First-principles data

PBEsol gives HfNb3B8 in P6/mmm a cell volume per atom of 9 Å³/atom.
PBEsol gives GaInN$_{2}$ in R3m a cell volume per atom of 13 Å³/atom.
PET-MAD-S 1.6 (machine-learned potential) predicts that TiSiC2 in P-4m2 (-0.8% biaxial strain in the (110) plane) has a cell volume per atom of 12 Å³/atom.
PBEsol gives zinc-blende ZnS in F-43m a cell volume per atom of 19 Å³/atom. When it is measured, the volume is 19.09 Å³/atom (diffraction).
PBEsol gives layered LiCoO2 in R-3m (+0.75% biaxial strain in the (0001) plane) a cell volume per atom of 8 Å³/atom. When unstrained LiCoO2 (R-3m) is measured, the volume is 8.04 Å³/atom (298 K, diffraction).
PBE gives Al$_{2}$RhNi in P4/mmm a cell volume per atom of 13 Å³/atom.
LDA gives Al$_{2}$PSb in P-4m2 a cell volume per atom of 24 Å³/atom.
PBE gives Al a cell volume per atom of 16 Å³/atom. As measured, it has a volume of 16.60 Å³/atom (diffraction).